Lattice constant a, by material and method

BI3 (P63/m)
- calculated, HSE06+D3: 7.241 Å
- lab: 7 Å (BCl3 type)

Eu3Bi2S4F4 (I4/mmm)
- calculated, rVV10: 4.098 Å
- lab: 4.077 Å (tetragonal 3244-type, 300 K, powder XRD)

half-Heusler IrMnSb
- calculated, PBEsol: 6.03 Å
- lab: 6.164 Å (powder)

Cs2TcF6 (P-3m1)
- calculated, r2SCAN: 6.241 Å
- lab: 6.24 Å (200 K, diffraction)